DFT results

According to PET-OMat-S (machine-learned potential), B2 ErZn (-2% [110] uniaxial strain) has a volume of 22 Å³ per atom.

At the r²SCAN+rVV10 level, CdSn$_{2}$ZnO$_{4}$ [Imm2] (pressure: 1.5 GPa) shows a hole mass (harmonic mean over directions) of 0.506 m_e.

At the WC level, MnVO$_{4}$ [P2$_{1}$/c] (+0.8% (010) biaxial strain) shows a net magnetic moment of 0.7 μB per atom.

At the HSEsol level, alpha-quartz SiO2 [P3221] (-4.5% biaxial strain in the (0001) plane, other dimensions held) shows a calculated smallest direct gap of 8.052 eV. When unstrained SiO2 (P42/mnm) is measured, the optical gap is 8.75 eV (single crystal, 290 K, optical absorption threshold).

According to LDA, Co$_{2}$TiAl$_{4}$ [Cm] (-0.75% [001] uniaxial strain) has a density of states within about 0.2 eV of the Fermi level of 0.634 states/eV per atom, an energy relative to the unstrained cell of 0.277 meV/atom and a uniaxial stress, positive in tension of -0.992 GPa.

At the PBE+D3 level, SiSe2 [C2] shows a hole mass (harmonic mean over directions) of 1.001 m_e.

According to PBE+D3(BJ), BAlSb$_{2}$ [R3m] has a density of states within about 0.2 eV of the Fermi level of 0.058 states/eV per atom.

According to r²SCAN, CdMnC$_{2}$O$_{6}$ [R-3] has a calculated gap between filled and empty bands at the mesh's k-points, which can be wider than the band gap (0 if under 0.1 eV) of 2.73 eV.

According to r²SCAN, FeSb [P6$_{3}$/mmc] has a calculated band gap of 0.0 eV.

At the LAK level, Ti$_{3}$CN$_{2}$ [P-3m1] (remark: doubtful: the k-mesh, or the interpolation on it, may be too coarse) shows a density of states within about 0.2 eV of the Fermi level of 0.376 states/eV per atom.

At the GFN1-xTB (tight binding) level, ordered Sn$_{0.25}$Ge$_{0.375}$Si$_{0.375}$ [Cm] (+1% [100] uniaxial strain) shows an energy relative to the unstrained cell of 0.833 meV/atom and a uniaxial stress, positive in tension of 0.973 GPa.

According to GFN1-xTB (tight binding), Ti [Im-3m] has a volume of 18 Å³ per atom. Measurements on it find a volume of 17.68 Å³/atom (298 K, diffraction).

According to GGA-PBEsol, CoFe$_{2}$Pt [P4/mmm] (remark: not the ground state) has a density of states within about 0.4 eV of the Fermi level of 1.151 states/eV per atom and a largest spin moment on one atom of 2.559 μB.

According to rev-vdW-DF2, TaVO5 [I4mm] has a volume of 17 Å³ per atom. Measurements on TaVO5 (Pnma) find a volume of 16.19 Å³/atom (diffraction).

According to GGA-PBEsol, Zr$_{4}$S$_{5}$TeSe$_{2}$ [Cm] has a density of 4.684 g/cm³, a mean distance to the nearest neighbour of 2.593 Å, a lattice constant a of 12.62 Å, a lattice constant b of 7.526 Å, a lattice constant c of 7.321 Å and a β of the conventional cell of 124.2 °.

According to EAM (force field), Ta$_{6}$Mo [C2/m] (+3% [010] uniaxial strain) has a volume of 18 Å³ per atom.

At the PBE0@PBE level, WMo$_{3}$S$_{3}$Te$_{5}$ [Pm] (pressure: 4 GPa) shows a calculated smallest direct gap of 1.995 eV.

According to PBE+U, EuGaBi4 [Pnma] has a volume of 33 Å³ per atom.

At the GGA-PBE level, a two-dimensional crystal of MnBi$_{2}$Te$_{4}$ (in-plane strain: +3%, biaxial) shows an electron affinity of 4.5 eV.

At the PBE0@PBE level, WMo3S8 [P-6m2] (-1% biaxial strain in the (0001) plane) shows a calculated band gap of 1.9 eV.

According to GGA-PBEsol, PbHgTe2 [P4/mmm] has a density of 9.055 g/cm³, a mean distance to the nearest neighbour of 3.119 Å, a lattice constant a of 4.410 Å, a lattice constant c of 6.251 Å and a mean distance from the Pb site to its 6 nearest neighbours of 3.121 Å.

According to GGA-PBE, Pt4GeSi3 [R3m] (remark: doubtful: it includes the strain energy of another functional's geometry) has a formation energy of -0.4 eV per atom.

According to PET-OMat-S (machine-learned potential), FeNiN [P4/mmm] (+1.5% (001) biaxial strain) has an energy relative to the unstrained cell of 5.758 meV/atom and a mean in-plane stress, positive in tension of 6.433 GPa.

At the BLYP level, ordered Ta$_{0.5}$Nb$_{0.5}$Co$_{2}$ [R-3m] (without spin polarization) (remark: doubtful: it includes the strain energy of another functional's geometry) shows an energy relative to the ferromagnetic start of 1.60 meV per Co atom.

At the r²SCAN level, CsTlCl3 [Fm-3m] (-2% uniaxial strain along [111]) shows a lattice constant a of 11.16 Å, a density of 4.239 g/cm³, a mean distance to the nearest neighbour of 2.894 Å, a shortest distance from Cl to its first shell of neighbours of 2.606 Å, a longest distance from Cl to its first shell of neighbours of 2.606 Å and a mean transverse strain of 0.852 %.

At the r²SCAN+rVV10 level, YIn$_{3}$O$_{6}$ [R3] (remark: doubtful: it includes the strain energy of another functional's geometry) shows a formation energy of -2.4 eV per atom.

According to MACE-MPA-0 (machine-learned potential), Fe$_{3}$Co$_{3}$Pt$_{2}$ [Pmmm] has a volume of 13 Å³ per atom.

According to PET-OMat-S (machine-learned potential), Hf$_{4}$Ti$_{2}$SiGeO$_{16}$ [P-4m2] (remark: without LO-TO splitting) has a highest zone-center phonon frequency of 962 cm⁻¹.

At the GGA-PBEsol level, HfZrTi$_{2}$O$_{8}$ [Pm] (+3% [010] uniaxial strain) shows a lattice constant a of 5.623 Å, a lattice constant b of 3.453 Å, a lattice constant c of 7.148 Å, a density of 6.326 g/cm³, a mean distance to the nearest neighbour of 1.959 Å and a shortest distance from O to its first shell of neighbours of 1.871 Å.

At the WC level, rock-salt ZnS [Fm-3m] shows a calculated band gap of 0.0 eV. As measured, ZnS (sphalerite, F-43m) has a band gap of 3.6 eV (at Γ).

At the GGA-PBE level, ordered In$_{0.5}$Ga$_{0.5}$Te [I222] shows a calculated smallest direct gap of 0.153 eV.

At the GGA-PBE level, InGaO3 [R3c] (-3% biaxial strain in the (11-20) plane) shows a mean electron effective mass of 0.18 electron masses.